## Zn12W11O44(SO4) [C2]
r2SCANh results
theoretical energy band gap: 4.17 eV

## Zr2ZnAs [Amm2, no. 38]
r2SCAN results
magnetic moment per atom: 0.00 Bohr magnetons per atom

## ErAuAl4Si2 [R-3m]
r2SCAN results
remark: 4f moments left out
magnetic moment per atom: 0.00 Bohr magnetons per atom

## HgBiAs [P3m1, no. 156]
r2SCAN+rVV10 results
elongation of the equilibrium crystal shape: 1
degree of flatness of the equilibrium particle shape: 1.146
fraction of the Wulff shape covered by the predominant {hkl} family: 27 %
mean surface energy of the equilibrium morphology: 0.46 J m-2
formation energy of a 5-nanometer particle: 0.152 eV per atom
equilibrium morphology sphericity: 0.96

## 9R-BaSiO3, Mg-on-Si substitution (Mg(Si))
r2SCAN, against HSE06's band edges results
energy separation between the deepest defect level and the nearest band edge: 1.41 eV

## Al3O3N [R-3m, no. 166]
r2SCAN+rVV10 results
magnetic moment per atom: 0.00 Bohr magnetons per atom

## kagome Fe3Sn2 [R-3m]
r2SCAN results
magnetic moment per atom: 1.47 Bohr magnetons per atom
experiment: net moment 1.18 μB/atom (roughly, at 5 K)

## DyPdGa [Pnma, no. 62]
r2SCAN results
remark: 4f moments left out
magnetic moment per atom: 0.00 Bohr magnetons per atom

## Pt5Ge [C2/m, no. 12]
r2SCAN results
V/N: 15.3 A^3/atom

## Hf4NiGe4 [C2/m], (20-1) surface, no spin
r2SCAN results
surface energy γ: 1.50 J m-2

## CsSbSe2 [P2_1/c, no. 14]
r2SCAN+rVV10 results
V/N: 35.2 A^3/atom
experiment: volume 35.65 Å³/atom (diffraction)

## NaCuTe [P4/nmm], neutral Cu vacancy, Cu-rich
r2SCAN+rVV10 results
defect formation enthalpy ΔHf: -0.44 eV

## NiNb3S6 [P6322]
r2SCAN results
shear elastic modulus: 64 GPa
Young's modulus of elasticity: 155 GPa

## BeGeAs2 [I-42d]
HSE06 results
theoretical smallest valence-to-conduction band separation at the same k-point: 1.69 eV
theoretical Eg (with SOC): 1.17 eV
ρ: 4.87 g/cm³
decomposition energy (negative if stable): -63 meV atom⁻¹

## (H3O)4HfIrF12 [P-1, no. 2]
r2SCAN+rVV10 results
K0: 16 GPa

## scheelite ErVO4, F at an interstitial site (F(i))
the study of a defect (r2SCAN, against HSE06's band edges) results
E_form (mid-gap Fermi level, growth conditions favoring the defect): 2.83 eV
midgap interstitial formation energy E_form relative to the elemental phase: -0.06 eV

## β-GaS [P63/mmc]
HSE06 results
theoretical smallest valence-to-conduction band separation at the same k-point: 2.71 eV
experiment: smallest direct gap 2.92 eV (modulated reflectance at room temperature)

## NiRhGe [Pnma, no. 62]
r2SCAN results
K0: 214 GPa

## Hf3Zr2N4 [C2/m, no. 12]
PBEsol results
K0: 232 GPa

## RbNa3Li12Ge4O16 [I4/m], (130) surface
r2SCAN results
ionization energy: 3.42 eV

## HfAuGa [P-6m2, no. 187]
r2SCAN results
V/N: 18.1 A^3/atom

## Sr2Ta2O7 [Cmcm], atoms: as cut
G0W0 from r2SCAN results
theoretical Eg^QP (G₀W₀): 5.05 eV
experiment: band gap 4.5 eV

## Ba2SnAs2 [P2_1/c, no. 14]
r2SCAN+rVV10 results
V/N: 33.2 A^3/atom

## Ta2Pd3Se8 [Pbam, no. 55], (110) face
r2SCAN+rVV10 results
electron affinity χ from a semilocal functional: 4.71 eV
semilocal ionization energy: 5.39 eV